Within r2SCAN, trigonal Mg$_{2}$SiO$_{4}$ in #164 is found to have a cell volume per atom of 10.4 Å³/atom. As measured, Mg2SiO4 (Pnma) has a volume of 10.31 Å³/atom (77 K, diffraction). orthorhombic TiTe$_{5}$ in #63 was studied in HISS, where its calculated electronic band gap equals 0.00 eV. The (110) surface of Co5Pt4 in I4/mmm (11.1 Å film) was studied in r2SCAN, where its electronic density of states near the Fermi level (within about 0.2 eV) equals 0.823 states/eV per atom, its spin polarization ratio near the Fermi energy equals -63.73 % and its largest local spin magnetic moment μ$_{spin}$ equals 2.210 μB. The point defect $\mathrm{V_{Pd}}^{0}$ (next to 2 Fe, 8 Pd and 2 Ti) in hexagonal Ti$_{3}$FePd$_{12}$ in #187 (48 atoms per supercell, pure elements as reference) was studied in PBEsol, where its ΔE$_{f}$ equals 2.08 eV. Within LDA, the point defect $\mathrm{Sr_{U}}$ in orthorhombic UWB$_{4}$ in #65 (on 1 of 4 sublattice sites) is found to have an electronic density of states near the Fermi level (within about 0.4 eV) of 0.746 states/eV per atom, a spin polarization ratio near the Fermi energy of 13.44 % and a largest local spin magnetic moment μ$_{spin}$ of 0.461 μB. A neutral Ni vacancy in Y2IrNi in Fm-3m (32-atom cell, from the pure elements) was studied in mBEEF (remark: doubtful: it includes the strain energy of another functional's geometry), where its ΔE$_{f}$ equals 0.21 eV. Within PBEsol, a sheet of Bi2Sb2Se3Te3 is found to have an electron affinity of 4.91 eV. Hf2Ge in I4/mcm was studied in OFR2, where its electronic density of states near the Fermi level (within about 0.4 eV) equals 0.431 states/eV per atom. The point defect $\mathrm{Mo_{Fe}}$ (site 2 of 5) in tetragonal MnFe$_{5}$PdNi$_{3}$ in #99 (Mo doping level: 20%) was studied in HSEsol, where its electronic density of states near the Fermi level (within about 0.4 eV) equals 0.411 states/eV per atom, its spin polarization ratio near the Fermi energy equals -32.38 %, its M$_{tot}$ per cell equals 18.93 μB and its largest local spin magnetic moment μ$_{spin}$ equals 3.821 μB. tetragonal Mg$_{2}$ZnO$_{3}$ in #123 was studied in HSE06, where its calculated widest band gap in the vicinity of the Fermi level equals 4.098 eV and its calculated gap between the highest occupied and lowest unoccupied levels equals 4.098 eV. The (110) facet of tetragonal Ti$_{3}$Fe$_{2}$Ga in #123 (film 6.2 angstroms in thickness) was studied in optB88-vdW, where its electronic density of states near the Fermi level (within about 0.2 eV) equals 0.876 states/eV per atom. Within r2SCAN+D3(BJ)-ATM+SOC, IrAu8 in I4/mmm is found to have a formation energy of 0.15 eV per atom. The point defect $\mathrm{Mo_{P}}$ in tetragonal Cu$_{3}$PSe$_{4}$ in #121 (on 1 of 5 sublattice sites) was studied in r2SCAN, where its lattice parameter a equals 5.508 Å, its unit-cell parameter c equals 10.87 Å, its mean dopant-site bond length (CN = 4) equals 2.396 Å and its relative change in mean atomic volume equals 0.825 %. The (100) facet of tetragonal Fe$_{4}$Ni$_{5}$ in #139 (film 15.0 angstroms in thickness) was studied in HISS (remark: doubtful: it includes the strain energy of another functional's geometry), where its specific surface energy equals 1.72 J/m². The (10-10) facet of trigonal AgAl$_{5}$ in #164 (film 5.0 angstroms in thickness) was studied in r2SCAN+SOC, where its electronic density of states near the Fermi level (within about 0.2 eV) equals 0.409 states/eV per atom. Within PBEsol, the point defect $\mathrm{Ge_{Mn}}^{0}$ in orthorhombic Cu$_{2}$MnGeS$_{4}$ in #31 (32 atoms per supercell, pure elements as reference) is found to have a ΔE$_{f}$ of 1.25 eV.